DFT results

1. As2O3 (arsenic trioxide) (space group Fdd2, #43): DFT (r2SCAN) mean atomic volume 17.9 Å3/atom; vs experimental value: As2O3 (P21/c): volume = 15.74 Å³/atom (diffraction)
2. Cs3TiF7 (space group P4/mbm, #127), +2.4% (001) biaxial strain: DFT (PBE) mean atomic volume 22.3 Å3/atom; vs experimental value: unstrained Cs3TiF7 (P4/mbm): volume = 20.60 Å³/atom (diffraction)
3. ordered CdTe0.25S0.75 (space group P-43m, #215), under uniaxial strain of +2.4% in the [111] direction: Stillinger-Weber (force field) total energy per atom referenced to zero strain 4.465 meV atom⁻¹, uniaxial stress (tension positive) 2.215 GPa
4. rock salt lanthanum monoselenide (space group Fm-3m, #225): SevenNet-l3i5 (machine-learned potential) (remark: without LO-TO splitting) top zone-centre optical mode 170 cm^-1
5. Sn2Re2S7Se (space group P3m1, #156): PBE+D3(BJ) heat of formation -0.25 eV atom⁻¹
6. 2H-Si0.5Ge0.5: LDA (VWN) (remark: doubtful: it includes the strain energy of another functional's geometry) relative energy E_rel (reference: I-4m2 structure) -217.0 meV atom⁻¹
7. MgSnO2 (space group P21/m, #11): DFT (PBEsol) average distance from the Mg site to its 4 nearest neighbors 2.006 Å
8. Ti2CN (space group R-3m, #166): DFT (PBEsol) mean atomic volume 9.6 Å3/atom
9. MgZnO2 (space group P3m1), +0.5% biaxial strain in the (0001) plane: DFT (PBE) mean atomic volume 12.3 Å3/atom
10. Pt3Au (space group Pm-3m, #221): DFT (PBEsol) lowest ω_opt(Γ) (< 0 if imaginary) 116.3 cm^-1
11. Fe2PtPd5 (space group P4/mmm, #123): DFT (PBEsol) near-EF spin polarization -48.17 %, maximum atom-resolved spin moment 3.246 μB
12. ordered Zr0.5Ti0.5N (space group P4/mmm, #123), under uniaxial strain of +1% in the [001] direction: DFT (PBE) lowest ω_opt(Γ) (< 0 if imaginary) 217.2 cm^-1
13. CdMnTe2 (space group R3m, #160): DFT (PBEsol) (remark: not the ground state) maximum atom-resolved spin moment 4.254 μB
14. TaVN2 (space group P4/mmm, #123): DFT (PBE) mean atomic volume 9.8 Å3/atom
15. Hf2TiS3Se3 (space group Cm, #8), -0.75% (001) biaxial strain: PET-MAD-S 1.6+D3(BJ) (machine-learned potential) total energy per atom referenced to zero strain 1.310 meV atom⁻¹, mean in-plane stress σ∥ (positive = tensile) -1.200 GPa
16. PtNi3GeSi3 (space group Pm), -1.5% uniaxial strain along [100]: DFT-LDA mean atomic volume 12.7 Å3/atom